HSE06 hybrid DFT predicts that zinc aluminate [P-42m] has a calculated smallest direct gap of 5.041 eV.
DFT-LDA gives Ba3ZnAs2O [P4/mmm] (at 2 GPa) a mean electron effective mass of 0.24 m_e.
PET-OMAD-S+D3(BJ) (machine-learned potential) predicts that LiBC4N4 [P-43m] has a bulk modulus of 32 GPa.
GAM gives Au2Sn3Pb [Pn-3m] (remark: doubtful: the k-mesh, or the interpolation on it, may be too coarse) a density of states within about 0.4 eV of the Fermi level of 0.627 states/eV per atom.
r2SCAN meta-GGA predicts that Ge6SSe3Te2 [P3m1] (biaxial ε_∥ = +1%, (0001) plane) has a hole mass (harmonic mean over directions) of 0.385 m_e, an energy relative to the unstrained cell of 1.407 meV/atom and a mean in-plane stress, positive in tension of 0.917 GPa.
rev-vdW-DF2 gives Hf4ZrS9Se [P3m1] a hole mass (harmonic mean over directions) of 0.302 m_e.
rVV10 gives C4H8N2O4 [C2/m] (remark: without LO-TO splitting) a highest zone-center phonon frequency of 3130 cm-1.
EV93 predicts that C4H5N3O2 [P1] (remark: doubtful) has a mean electron effective mass of 3.34 m_e.
GGA-PBEsol predicts that La3YSc2O9 [P3m1] has a volume of 13.8 Å³/atom.
PET-OMAD-S+D3(BJ) (machine-learned potential) gives SBr3 [Cm] a formation energy of -0.30 eV/atom.
HSE12s gives La2ScAlO6 [R-3] a calculated band gap of 6.37 eV.
PBEsol+DMFT predicts that Hf3CuCo2 [P-3m1] has a largest lasting moment of a d shell in the paramagnet of 0.421 μB, a largest instantaneous moment of a d shell of 1.499 μB and a mass enhancement of the quasiparticles of 1.422.
LMBJ gives krypton [P63/mmc] (at 8 GPa) a calculated band gap of 10.76 eV. In the lab, Kr (solid) at ambient pressure shows a band gap of 11.6 eV (between occupied and unoccupied single-particle bands).
PET-MAD-S 1.6 (machine-learned potential) predicts that TaW7 [C2/m] has a shear modulus (Hill average) of 118.0 GPa, a Young's modulus (Hill average) of 300.7 GPa, an energy relative to the Immm structure of -3.23 meV/atom, a Poisson's ratio (Hill average) of 0.274, a longitudinal speed of sound in a polycrystal of 4.484 km/s and a transverse speed of sound in a polycrystal of 2.502 km/s.
HSE06 hybrid DFT gives alpha-PbO2-type tin dioxide [Pbcn] (biaxial ε_∥ = -4.5%, (100) plane) a calculated smallest direct gap of 3.312 eV, a hole mass (harmonic mean over directions) of 1.520 m_e and a median energy of the optical transitions of 11.35 eV. In experiments on SnO2 (Pbcn), the band gap is 3.74 eV (film, optical transmission).
GGA-PBEsol gives BiMoN2 [R-3m] a volume of 13.4 Å³/atom.